{"formula": "tetragonal Au₂Ti", "sg": "#139", "case": "+2.4% axial strain in the [100] direction", "xc": "PBEsol+DMFT", "largest local d moment surviving at long times in the paramagnet [μ_B]": 0.406, "highest instantaneous on-site magnetic moment of the d electrons [μ_B]": 1.685, "mass enhancement m*/m": 1.482}
{"formula": "P", "sg": "R-3m", "xc": "PET-OMat-S+D3(BJ) (machine-learned potential)", "cell volume per atom [Å³ per atom]": 22.2, "observed": "P (Cmce): volume = 19.03 Å³/atom (293 K, diffraction)"}
{"formula": "rhombohedral AlV₃Nb₂", "sg": "#166", "case": "under biaxial strain of +2.4% in the (112̄0) plane", "xc": "r2SCAN meta-GGA", "remark": "without LO-TO splitting", "highest Γ-point phonon frequency [cm⁻¹]": 423}
{"formula": "tetragonal Ru₅TaSi₄", "sg": "#123", "xc": "DFT-LDA", "formation energy per atom [eV per atom]": -0.62}
{"formula": "trigonal GeSi₂", "sg": "#164", "case": "under 1.5 GPa", "xc": "ωB97X", "calculated E_g^dir [eV]": 6.242}
{"formula": "tetragonal Al₂ScInSb₄", "sg": "#82", "xc": "HISS", "calculated E_g^dir [eV]": 1.927, "hole effective mass m_h* harmonically averaged over directions [mₑ]": 0.433}
{"formula": "tetragonal CoCrTa₂", "sg": "#139", "xc": "HSE06 hybrid DFT", "cell volume per atom [Å³ per atom]": 14.6}
{"formula": "cubic NbAlO₄", "sg": "#216", "xc": "SOGGA", "cell volume per atom [Å³ per atom]": 23.6}
{"formula": "orthorhombic ZnMg₂O₃", "sg": "#36", "xc": "DFT (PBEsol)", "cell volume per atom [Å³ per atom]": 11.9}
{"formula": "cubic PbCoFeCr", "sg": "#216", "xc": "DFT-LDA", "formation energy per atom [eV per atom]": 0.47}
{"formula": "trigonal Al₃In₃P₂Sb₄", "sg": "#156", "case": "under 1.5 GPa", "xc": "DFT (PBEsol)", "cell volume per atom [Å³ per atom]": 28.0}
{"formula": "Hg3SSe2", "sg": "I-4m2", "xc": "HSE06 hybrid DFT", "calculated VBM–CBM gap [eV]": 0.00}
{"formula": "Cu2CdGeTe4", "sg": "I-42m", "case": "at 1.5 GPa", "xc": "MACE-MPA-0+D3(BJ) (machine-learned potential)", "min. optical phonon freq. at Γ (imag. as negative) [cm⁻¹]": 34.54}
{"formula": "rhombohedral ZnPtSrBa", "sg": "#160", "xc": "r2SCAN meta-GGA", "remark": "doubtful", "mean magnitude of the group velocity on the Fermi surface [10⁵ m/s]": 3.404}
{"formula": "orthorhombic TlCs₂Cl₃", "sg": "#71", "xc": "MACE-MPA-0 (machine-learned potential)", "formation energy per atom [eV per atom]": -1.75}
{"formula": "tetragonal TiY₂LaO", "sg": "#123", "xc": "r2SCAN meta-GGA", "bulk resistivity × MFP, c direction [10⁻¹⁶ Ω m²]": 11.99}